First-principles data

According to r²SCAN, a Nb atom occupying a Ta lattice site (next to 4 Co and 8 Ru) in Ta2Ru5Co (P4/mmm) (12.5% Nb) has a lattice constant a of 3.842 Å, a lattice constant c of 7.630 Å, a mean distance from the doped site to its 12 nearest neighbours of 2.689 Å and a change in volume per atom of -0.010 %.
According to HSE, Ba4N2BrI (C2/m) has a lattice constant a of 4.163 Å, a lattice constant c of 48.65 Å, a density of 5.350 g/cm³, a mean distance to the nearest neighbour of 2.989 Å and a mean distance from Br to its 6 nearest neighbours of 3.458 Å.
At the r²SCAN level, Ga3Al3PAs5 (P1) shows a lattice constant a of 3.988 Å, a lattice constant b of 6.906 Å and a lattice constant c of 10.54 Å.
According to r²SCAN, TaCo7 (Fm-3m) has a lattice constant a of 7.173 Å.
At the r²SCAN level, Pb substituting for Al (3-fold site) in YAl3C3 (P63/mmc) (1 in 18) shows a lattice constant a of 3.449 Å, a lattice constant c of 17.34 Å, a mean distance from the doped site to its 3 nearest neighbours of 2.174 Å and a change in volume per atom of 2.215 %.
At the GGA-PBEsol level, In2Al3N5 (R3m) shows a lattice constant a of 3.257 Å and a lattice constant c of 40.45 Å.
At the r²SCAN level, BaCaAu2 (Fm-3m) shows a lattice constant a of 7.656 Å.
At the r²SCAN level, a Bi atom occupying an Ag lattice site in Ag2O3 (Fdd2) (1 in 12) shows a lattice constant a of 10.78 Å, a lattice constant b of 13.19 Å, a lattice constant c of 3.593 Å, a mean distance from the doped site to its 4 nearest neighbours of 2.221 Å and a change in volume per atom of 1.671 %.
According to HSE, NaTl2AlF6 (Fm-3m) has a lattice constant a of 8.417 Å.
According to r²SCAN, Ti5Al2C3 MAX phase has a lattice constant a of 3.064 Å and a lattice constant c of 48.53 Å. In the lab, it shows a = 3.064, c = 48.23 Å (powder, X-ray diffraction).
According to r²SCAN, an As atom occupying a Si lattice site in Pd2Si (Fm-3m) (1 in 8) has a lattice constant a of 5.716 Å, a mean distance from the doped site to its 8 nearest neighbours of 2.524 Å and a change in volume per atom of 1.293 %.
According to r²SCAN, a Bi atom occupying a Sb lattice site (4-fold site) in BaPdAgSb2 (Cmme) (1 in 12) has a lattice constant a of 6.810 Å, a lattice constant b of 6.833 Å, a lattice constant c of 11.13 Å, a mean distance from the doped site to its 4 nearest neighbours of 2.811 Å and a change in volume per atom of 0.670 %.
At the r²SCAN level, PdCu4 (P42/m) shows a lattice constant a of 5.821 Å and a lattice constant c of 7.241 Å. In experiments on it, a = 5.826, c = 7.328 Å (diffraction).
According to r²SCAN, an Au atom occupying an Ag lattice site in AgCu2PS4 (Pmn21) (1 in 4) has a lattice constant a of 7.600 Å, a lattice constant b of 6.270 Å, a lattice constant c of 6.183 Å, a mean distance from the doped site to its 4 nearest neighbours of 2.521 Å and a change in volume per atom of -0.266 %.
According to HSE, an Au atom occupying a Mg lattice site in wurtzite-derived MgGeN2 (1 in 8) has a lattice constant a of 5.494 Å, a lattice constant b of 6.682 Å, a lattice constant c of 5.172 Å, a mean distance from the doped site to its 4 nearest neighbours of 2.249 Å and a change in volume per atom of 1.443 %.
According to r²SCAN, Zn substituting for Ga (site 1 of 4) in Mg2Ga9Al (P4/mmm) (1 in 18) (remark: doubtful: the k-mesh, or the interpolation on it, may be too coarse) has a lattice constant a of 4.118 Å, a lattice constant c of 12.30 Å, a mean distance from the doped site to its 12 nearest neighbours of 2.869 Å and a change in volume per atom of -0.920 %.
At the r²SCAN level, Sr2Pt4Si3 (I-4m2) shows a lattice constant a of 4.174 Å, a lattice constant c of 20.11 Å, a density of 9.853 g/cm³, a mean distance to the nearest neighbour of 2.599 Å and a shortest distance between two atoms of 2.402 Å.
According to r²SCAN, a Hg atom occupying an In lattice site in zinc-blende InN (1 in 16) has a lattice constant a of 5.010 Å, a mean distance from the doped site to its 4 nearest neighbours of 2.287 Å and a change in volume per atom of 0.618 %.
At the r²SCAN level, an In atom occupying a Hg lattice site in Cu2HgGeS2Se2 (Fmm2) (1 in 4) shows a lattice constant a of 8.024 Å, a lattice constant b of 8.025 Å, a lattice constant c of 10.79 Å, a mean distance from the doped site to its 4 nearest neighbours of 2.601 Å and a change in volume per atom of 0.862 %.
According to r²SCAN, zinc-blende MgTe has a lattice constant a of 6.460 Å, a density of 3.742 g/cm³, a mean distance to the nearest neighbour of 2.797 Å and a mean distance from Mg to its 4 nearest neighbours of 2.797 Å. As measured, it has a = 6.42 Å (zincblende). As measured, MgTe (wurtzite, P63mc) has a density of 3.85 g/cm³.
At the r2SCAN+rVV10 level, NbWS3Se (P3m1) shows a lattice constant a of 3.285 Å and a lattice constant c of 24.96 Å.
At the r²SCAN level, an Y atom occupying a Sc lattice site in ScGeSe (P4/nmm) (25% Y) shows a lattice constant a of 3.747 Å, a lattice constant c of 8.722 Å, a mean distance from the doped site to its 9 nearest neighbours of 2.969 Å and a change in volume per atom of 4.011 %.
According to GGA-PBEsol, LiNd2O3H (Immm) has a lattice constant a of 3.426 Å, a lattice constant b of 3.644 Å, a lattice constant c of 12.43 Å, a density of 7.374 g/cm³, a mean distance to the nearest neighbour of 2.038 Å and a shortest distance between two atoms of 1.713 Å. In experiments on it, a = 3.485, b = 3.684, c = 12.644 Å (298 K, neutron powder diffraction, on the paper's own axes).
According to r²SCAN, a Pb atom occupying a Nb lattice site in Nb2C (P-3m1) (1 in 18) has a lattice constant a of 3.143 Å, a lattice constant c of 5.026 Å, a mean distance from the doped site to its 3 nearest neighbours of 2.545 Å and a change in volume per atom of 1.573 %.
According to r²SCAN, Ga substituting for Sn in SnSi3 (C2/m) (25% Ga) (remark: doubtful: two programs disagree under PBEsol) has a lattice constant a of 15.06 Å and a lattice constant c of 6.956 Å.
At the r²SCAN level, a B atom occupying a N lattice site (site 2 of 2) in Ti7C3N4 (R-3m) (25% B) shows a lattice constant a of 3.033 Å, a lattice constant c of 52.83 Å, a mean distance from the doped site to its 6 nearest neighbours of 2.249 Å and a change in volume per atom of 2.771 %.
At the GGA-PBEsol level, Fe3Co2Pt (P-3m1) shows a lattice constant a of 4.047 Å, a lattice constant c of 5.042 Å, a density of 11.15 g/cm³, a mean distance to the nearest neighbour of 2.437 Å and a shortest distance between two atoms of 2.398 Å.
According to GGA-PBEsol, an Au atom occupying a Co lattice site in CoCu6Al (R-3m) (1 in 4) has a lattice constant a of 4.049 Å, a lattice constant c of 19.94 Å, a mean distance from the doped site to its 8 nearest neighbours of 2.557 Å and a change in volume per atom of 2.054 %.
According to r²SCAN, Y2GaSnGe (P21/m) has a lattice constant a of 4.239 Å, a lattice constant b of 8.659 Å and a lattice constant c of 6.329 Å.
At the r²SCAN level, Y6As2PS3 (P-1) shows a lattice constant a of 4.004 Å, a lattice constant b of 7.999 Å and a lattice constant c of 8.937 Å.
According to r²SCAN, an Al atom occupying a Ti lattice site in δ′-Ti2N (12.5% Al) has a lattice constant a of 4.106 Å, a lattice constant c of 8.775 Å, a mean distance from the doped site to its 3 nearest neighbours of 2.009 Å and a change in volume per atom of -1.987 %.
At the r²SCAN level, Na substituting for Pb in rock-salt PbSe (Fm-3m) (6.25% Na) shows a lattice constant a of 6.147 Å, a mean distance from the doped site to its 6 nearest neighbours of 3.057 Å and a change in volume per atom of -1.502 %.